compound & space group & theory & remark & result & experimental value \\
\hline
Bi5Fe2O12 & C2/m, no. 12 & r2SCAN+U & the magnetic order is undecided & maximum on-site magnetic moment 3.93 μ_B; saturation magnetization 0.41 T; absolute value of the spin polarization at EF 96 %; energy by which FM order is favored over the best competing order 0.0 meV per magnetic atom & - \\
Gd2SnSe5 & Pbam, no. 55 & r2SCAN+rVV10 & the magnetic order is undecided & maximum on-site magnetic moment 7.01 μ_B; saturation magnetization 0.00 T; energy by which FM order is favored over the best competing order -5 meV per magnetic atom & - \\
Li4ReO5 & I4/m, no. 87 & r2SCAN & - & maximum on-site magnetic moment 0.40 μ_B; saturation magnetization 0.00 T; absolute value of the spin polarization at EF 0.00 %; energy by which FM order is favored over the best competing order -10 meV per magnetic atom & - \\
K3Pd2O4 & Cmcm, no. 63 & r2SCAN & the magnetic order is undecided & maximum on-site magnetic moment 0.24 μ_B; saturation magnetization 0.07 T; absolute value of the spin polarization at EF 100 %; energy by which FM order is favored over the best competing order 1 meV per magnetic atom & - \\
Mn3CoSi4 & R3, no. 146 & OFR2 & the magnetic order is undecided & maximum on-site magnetic moment 0.63 μ_B; saturation magnetization 0.00 T; absolute value of the spin polarization at EF 0.00 %; energy by which FM order is favored over the best competing order -2 meV per magnetic atom & - \\
Ho3Fe4Ge4 & Immm, no. 71 & r2SCAN & 4f moments left out & maximum on-site magnetic moment 2.66 μ_B; saturation magnetization 0.00 T; absolute value of the spin polarization at EF 0.00 %; energy by which FM order is favored over the best competing order -81 meV per magnetic atom & - \\
Ba6PtAg & C2, no. 5 & r2SCAN & the magnetic order is undecided & maximum on-site magnetic moment 0.01 μ_B; saturation magnetization 0.02 T; absolute value of the spin polarization at EF 25 % & - \\
copper bismuth oxide & P4/ncc, no. 130 & r2SCAN & - & maximum on-site magnetic moment 0.61 μ_B; saturation magnetization 0.00 T; energy by which FM order is favored over the best competing order -11 meV per magnetic atom & ordered moment 0.93 μB (for Cu, 1.5 K, neutron powder diffraction) \\
LaAc4Pt4 & C2/m, no. 12 & r2SCAN & the magnetic order is undecided & maximum on-site magnetic moment 0.01 μ_B; saturation magnetization 0.01 T; absolute value of the spin polarization at EF 5 % & - \\
2H-barium cobaltite & P63/mmc, no. 194 & r2SCAN & the magnetic order is undecided & maximum on-site magnetic moment 0.77 μ_B; saturation magnetization 0.18 T; absolute value of the spin polarization at EF 100 %; energy by which FM order is favored over the best competing order 2 meV per magnetic atom & ordered moment 0.53 μB (hexagonal, chains of face-sharing CoO6 octahedra, for Co, neutron powder diffraction) \\
TmCoGe & Pnma, no. 62 & r2SCAN & 4f moments left out & maximum on-site magnetic moment 1.17 μ_B; saturation magnetization 0.00 T; absolute value of the spin polarization at EF 0.00 %; energy by which FM order is favored over the best competing order -63 meV per magnetic atom & - \\
HfZrTi2P2 & Pmc21, no. 26 & r2SCAN & the magnetic order is undecided & maximum on-site magnetic moment 0.20 μ_B; saturation magnetization 0.06 T; absolute value of the spin polarization at EF 42 %; energy by which FM order is favored over the best competing order 1 meV per magnetic atom & - \\